Simulation summary

| formula | space group | expt. | method | remark | result |
|---|---|---|---|---|---|
| V₆MoMn | R3̄m | - | DFT (r2SCAN) | - | theoretical density 7.05 g/cm3; signed distance to the hull of all other phases (positive above) 37 meV per atom; energy of cohesion 4.68 eV atom⁻¹; density of states at the Fermi energy 0.81 per eV per atom |
| AgBiW2O8 | C2/m | - | r2SCANh | - | calculated E_gap 3.76 eV |
| OsSbS(010) slab | P2₁/c | - | r2SCAN+rVV10 | - | ionisation energy 5.00 eV |
| NdAg₂Si₂(110) slab | I4/mmm | - | DFT (r2SCAN) | - | E_surf 1.34 J m⁻² |
| HfS₂Cl₂ | C2/m | - | r2SCAN+D4 | - | κ_lat along the highest-conductivity axis (T = 300 K, r2SCAN+rVV10) 9.1 W m⁻¹ K⁻¹ |
| 1T-SiTe2 | P-3m1 | - | r2SCAN, from the Fermi surface | - | r2SCAN mean plasma frequency ωp 3.60 eV |
| TiV(PO₄)₂ | R3 | - | r2SCAN+U | - | calculated smallest direct gap 0.80 eV |
| ZrNbB₂ | Amm2 | - | G0W0 from r2SCAN | - | τe at 2 eV (G₀W₀) 9.9 fs; electron inelastic mean free path λ at 2 eV in the G0W0 approximation 5.8 nm; electron inelastic mean free path λ at 5 eV in the G0W0 approximation 1.1 nm; hot-hole lifetime at 2 eV (G0W0) 6.4 fs; hole IMFP at 2 eV (G0W0) 2.0 nm |
| weberite-type Y₃TaO₇ | C222₁ | volume 13.17 Å³/atom (diffraction) | hybrid DFT (HSE06) | - | atomic volume 13.3 Å^3/atom |
| Tm₂S₃ | Pnma | - | hybrid DFT (HSE06) | 4f levels left out | calculated smallest direct gap 1.35 eV |
| ThNCl | P4/nmm | - | DFT (r2SCAN) | without LO-TO splitting | highest phonon wavenumber at q = 0 (without LO–TO splitting) 572 cm⁻¹ |
| Hf2Te | C2/m | - | r2SCAN+rVV10, for the best-conducting or the mean polarisation | above a zero of ε1 at 1.48 eV that is too damped to count | lowest plasmon energy ħω_p (highest-conductivity or averaged polarization) 18.56 eV |
| ErMn₂Si₂(001) slab | I4/mmm | - | DFT (r2SCAN) | - | E_vac − EF 3.03 eV |
| Zr₆Ru₇Al₁₆ | Fm3̄m | - | DFT (r2SCAN) | - | maximum local magnetic moment 0.20 μB; magnetic polarization J 0.00 T; abs((N_↑ − N_↓)/(N_↑ + N_↓)) at EF 0.00 %; energy gain of the FM state over the most stable alternative spin configuration -5 meV per magnetic atom |
| AgZnGaS₃ | Cm | - | DFT (r2SCAN) | - | maximum directional lattice thermal conductivity at 300 K from the Boltzmann transport equation with r2SCAN 3.65 W m⁻¹ K⁻¹ |
| Y₈As₃S₄ | C2/m | - | DFT (r2SCAN) | - | formation energy from the elements -1.94 eV atom⁻¹ |